Co4AgAl5 (space group P4/mmm) | rev-vdW-DF2 (remark: doubtful: it includes the strain energy of another functional's geometry) | ΔHf: -0.51 eV per atom
triclinic Ag5Al2 (space group #2) | DFT-r2SCAN | cell volume per atom: 16.6 Å3/atom
Bi2LaInO6 (space group R3) | MACE-MPA-0+D3(BJ) (machine-learned potential) | ΔHf: -2.06 eV per atom
WRu4NiAl2 (space group R-3m) | PET-OMAD-S (machine-learned potential) | cell volume per atom: 13.3 Å3/atom
hexagonal InSb (space group #194), at 1 GPa | LDA (VWN) | D(E) averaged from about 0.2 eV below to about 0.2 eV above EF: 0.524 states/eV per atom
tetragonal Au2CoNi3Si6 (space group #99) | DFT-HSE06 (remark: doubtful: it includes the strain energy of another functional's geometry) | ΔHf: -0.11 eV per atom
monoclinic As2C2F12N2Te4 (space group #14), at 4 GPa | rVV10 | cell volume per atom: 16.0 Å3/atom
rhombohedral CuINi2O6 (space group #146) | DFT-r2SCAN | cell volume per atom: 10.7 Å3/atom
tetragonal AsIn3P2 (space group #115), P-4m2 order with 22% unlike pairs | SCAN+rVV10 (remark: doubtful: it includes the strain energy of another functional's geometry) | total energy minus that of the P-4m2 configuration in which 44% of pairs are unlike: -0.593 meV per atom
monoclinic Cl3F3GeSi (space group #12), at 3 GPa | LC-ωPBE | theoretical VBM–CBM gap: 11.92 eV
trigonal N2SU2 (space group #164) | HSE03 | maximum local spin moment: 1.938 μ_B; vs lab value: ordered moment 1.4 μB (for U, 4 K, neutron diffraction)
monoclinic Cu2MnS3SeSi (space group #8) | DFT-PBEsol | ΔHf: -0.45 eV per atom
orthorhombic BrOSc (space group #59) | HSE06+D3(BJ) (remark: doubtful) | directional harmonic mean hole mass ⟨1/mh*⟩⁻¹: 1.517 m0
hexagonal GeSb4Te7 (space group P-3m1) | rev-vdW-DF2 | cell volume per atom: 31.6 Å3/atom
trigonal Al6Cu2PtRu (space group #156) | MACE-MPA-0 (machine-learned potential) | polycrystalline shear modulus in the Voigt-Reuss-Hill approximation: 68.34 GPa | isotropic Young's modulus in the Voigt–Reuss–Hill (VRH) scheme: 174.5 GPa | stiffness matrix element C11: 206.5 GPa | stiffness matrix element C12: 80.92 GPa | stiffness matrix element C13: 79.38 GPa | stiffness matrix element C33: 294.1 GPa
cubic CoHfNi4 (space group #216) | PBEsol+DMFT | largest persistent d-electron local moment in the paramagnet: 1.536 μ_B | highest instantaneous on-site magnetic moment of the d electrons: 1.813 μ_B
tetragonal ClCs2F5MnNa (space group #107) | DFT-HSE06 | ΔHf: -2.67 eV per atom
pyrochlore Lu2O7V2, at 8 GPa | vdW-DF2 | D(E) averaged from about 0.4 eV below to about 0.4 eV above EF: 0.396 states/eV per atom | spin polarization around the Fermi energy: 92.79 % | maximum local spin moment: 0.958 μ_B; vs lab value: Lu2O7V2 (Fd-3m) at ambient pressure: ordered moment 0.97 μB (powder, for V, 5 K, SQUID saturation moment per V)
trigonal Bi2GeSb2Te7 (space group #164) | evGW0@r²SCAN | theoretical smallest direct gap: 0.703 eV
trigonal ordered HfSe1.8Te0.2 (space group #156) | SCAN | D(E) averaged from about 0.4 eV below to about 0.4 eV above EF: 0.161 states/eV per atom
tetragonal Br2O6Sb4Sr (space group #139), -0.75% biaxial strain in the (001) plane | HSE06+D3 | theoretical VBM–CBM gap: 1.26 eV
monoclinic Br6SnTi (space group #12), on the lattice of SnZrBr6 | HSE06+D3 | theoretical smallest direct gap: 1.694 eV | polycrystalline shear modulus in the Voigt-Reuss-Hill approximation: 6.75 GPa | isotropic Young's modulus in the Voigt–Reuss–Hill (VRH) scheme: 16.42 GPa | Poisson's ratio νH in the Hill approximation: 0.217
tetragonal HfRb4Te4 (space group #121) | DFT-HSE06 | cell volume per atom: 60.7 Å3/atom
hexagonal Ta4Ti3 (space group #191) | TPSS | D(E) averaged from about 0.2 eV below to about 0.2 eV above EF: 1.707 states/eV per atom